Computed values

## orthorhombic vanadium tungsten nitride VWN2 (No. 44)
GGA-PBE results
lattice parameter a: 2.827 angstrom
unit cell dimension b: 5.519 angstrom
lattice constant c: 4.876 angstrom
density ρ: 11.47 g/cm^3
average distance from each atom to its closest neighbor: 2.125 angstrom

## Sr6SnPbO2 (Fm-3m)
GGA-PBE results
lowest optical-branch frequency at the BZ center (negative for an imaginary mode): 25.18 cm-1

## AgNO2 (Imm2), +2.4% uniaxial strain along [100]
r²SCAN+D4 results
average volume per atom: 13 Å³/atom
experimental value: unstrained AgNO2 (Imm2): volume = 14.10 Å³/atom (diffraction)

## rhombohedral Ga2NP (No. 160), -2.4% uniaxial strain along [0001], other dimensions held
MACE-MPA-0 (machine-learned potential) results
strain energy E_s: 4.174 meV per atom
uniaxial tensile stress (negative in compression): -3.497 GPa

## tetragonal lead tin telluride PbSn4Te5 (No. 139), +1% biaxial strain in the (100) plane
LDA results
average volume per atom: 32 Å³/atom

## CsHgSbSe3 (Cmc21), -1% biaxial strain in the (100) plane
WC results
calculated direct gap E_g,dir: 1.085 eV
experimental value: unstrained CsHgSbSe3 (Cmcm): band gap = 1.6 eV (powder, diffuse reflectance)

## orthorhombic Au2TiCO (No. 38)
GGA-PBEsol results
density ρ: 10.41 g/cm^3
average distance from each atom to its closest neighbor: 1.981 angstrom
lattice parameter a: 8.618 angstrom
unit cell dimension b: 2.573 angstrom
lattice constant c: 13.52 angstrom
average distance from the Ti site to its 9 nearest neighbors: 2.763 angstrom

## hexagonal lithium arsenide Li3As (No. 194), on the lattice of Li3Sb
GGA-PBEsol results
elastic stiffness coefficient c33: 51.33 GPa
elastic stiffness coefficient c44: 14.47 GPa
polycrystalline Poisson's ratio ν (Hill average): 0.094
longitudinal wave speed c_L in a polycrystal: 4.299 km s⁻¹
transverse sound velocity v_t of the polycrystalline aggregate: 2.878 km s⁻¹
Debye temperature from elastic constants: 347.8 K

## tetragonal Pb3CGe2 (No. 119)
PET-OMAD-S (machine-learned potential) results
lowest optical-branch frequency at the BZ center (negative for an imaginary mode): 26.13 cm-1

## Pt2Ni2SiGe3 (Pm), +3.6% uniaxial strain along [010]
GGA-PBEsol results
DOS near E_F (about ±0.2 eV): 0.333 states/eV per atom
strain energy E_s: 6.479 meV per atom
uniaxial tensile stress (negative in compression): 4.006 GPa

## CaSc2ZrO6 (R32)
SevenNet-l3i5 (machine-learned potential) results
lowest optical-branch frequency at the BZ center (negative for an imaginary mode): -228.8 cm-1

## rhombohedral lead iron titanium oxide PbFe2TiO6 (No. 146), on the lattice of PbFe2SnO6
HSE03 results
total magnetic moment per atom: 0.0 μB/atom

## monoclinic vanadium iron nickel antimonide V2FeNiSb8 (No. 10)
GGA-PBE results
average volume per atom: 22 Å³/atom

## rhombohedral BAl5N6 (No. 146)
GGA-PBE results
calculated direct gap E_g,dir: 4.262 eV

## B2 KBr
PET-MAD-S 1.6 (machine-learned potential) results
average volume per atom: 32 Å³/atom
experimental value: KBr (Fm-3m): volume = 35.69 Å³/atom (diffraction)

## trigonal intermetallic NiCuIn (No. 156)
GGA-PBE results
DOS near E_F (about ±0.2 eV): 0.473 states/eV per atom

## trigonal In6SbAs5 (No. 156), -1% uniaxial strain along [0001]
r²SCAN results
average Poisson strain: 0.233 %

## Bi2Te2Se, sheet, +2.4% biaxial strain in its plane
PBE0@PBE results
calculated direct gap E_g,dir: 2.135 eV

## Li4AlGa3O8 (P1), +2.4% biaxial strain in the (001) plane
r²SCAN results
lattice parameter a: 5.099 angstrom
unit cell dimension b: 5.497 angstrom
lattice constant c: 6.223 angstrom
density ρ: 3.731 g/cm^3
average distance from each atom to its closest neighbor: 1.860 angstrom
shortest Al–X distance (X in the first shell): 1.776 angstrom

## trigonal HfTaS2Se2 (No. 156)
optB88-vdW results
DOS near E_F (about ±0.2 eV): 0.388 states/eV per atom

## W3MoTe8 (Pm)
r²SCAN+rVV10 results
DOS near E_F (about ±0.4 eV): 0.266 states/eV per atom

## monoclinic ruthenium nickel silicide RuNiSi2 (No. 4), -1% biaxial strain in the (001) plane
GGA-PBE results
calculated energy band gap: 0.0 eV

## ZnHgSTe (P3m1)
GGA-PBE results
formation energy: -0.3 eV/atom

## monoclinic Hg4Zn2Se3Te3 (No. 6), +2% biaxial strain in the (100) plane
GGA-PBEsol results
maximum first-shell bond length around zinc: 2.687 angstrom
strain component in the direction normal to (100): -2.055 %